First-principles data

r2SCAN gives HfTa₄Nb₅ (P4/mmm) an atomic volume of 18.4 A^3/atom.
r2SCAN gives CoIr₄Ga₅ (P4/mmm) an atomic volume of 13.4 A^3/atom.
r2SCAN predicts that Ti4SbAs2P (P-3m1) has an atomic volume of 17.9 A^3/atom.
r2SCAN+U predicts that Na₃NpCl₆ (R3̄) has an atomic volume of 27.9 A^3/atom.
r2SCAN gives Ba₆PtAgIn (P312) an atomic volume of 50.5 A^3/atom.
r2SCAN gives Li2AgP4O12 (P-1) an atomic volume of 12.4 A^3/atom.
r2SCAN+rVV10 predicts that C₅H₁₂CdCl₃N (Cc) has an atomic volume of 10.4 A^3/atom. When it is measured, the volume is 11.19 Å³/atom (233 K, diffraction).
r2SCAN gives Y3Rh2In (P4/mmm) an atomic volume of 22.2 A^3/atom.